Simulation summary

With PBE+D3(BJ), we obtain for PbSn$_3$O$_4$ [Amm2] a volume of 18.0 Å³/atom.

Calculations on the (0001) facet of hexagonal rubidium antimonide [P6$_3$/mmc] (t$_{film}$ = 11.1 Å) with revPBE+D3(BJ) yield an ionization potential of 1.96 eV. In the lab, Rb3Sb (P63/mmc) shows an ionisation energy of 2.2 eV (film, effective photoemission threshold of photocathode).

With DFT (r2SCAN), we obtain for HfZrN [Cmmm] a lattice constant a of 7.527 Å, a lattice constant b of 7.666 Å, a lattice constant c of 3.276 Å, a density of 9.970 g/cm³, a mean distance to the nearest neighbour of 2.243 Å and a shortest distance between two atoms of 2.228 Å.

Calculations on ordered PbS$_{0.125}$Se$_{0.375}$Te$_{0.5}$ [C2/m] with PET-MAD-S 1.6 (machine-learned potential) yield a formation energy of -0.59 eV/atom.

Calculations on Ba$_2$Cl$_3$F [Pmc2$_1$] with DFT (PBEsol) (remark: doubtful) yield a hole mass (harmonic mean over directions) of 2.216 m_e.

Calculations on the (100) facet of PtAl$_2$ (platinum dialuminide) [I4/mcm] (t$_{film}$ = 12.2 Å) with DFT (PBE) yield a surface energy of 1.35 J/m2.

Calculations on the (10$\bar{1}$0) facet of hexagonal cadmium selenide (t$_{film}$ = 14.8 Å) with HSEsol yield an ionization potential of 6.23 eV. Experimentally, CdSe (P63mc) has an ionisation energy of 6.6 eV (photoemission threshold).

With PET-MAD-S 1.6 (machine-learned potential), we obtain for Li$_4$Mg$_8$GaAg$_3$ [Pm$\bar{3}$m] a volume of 18.0 Å³/atom.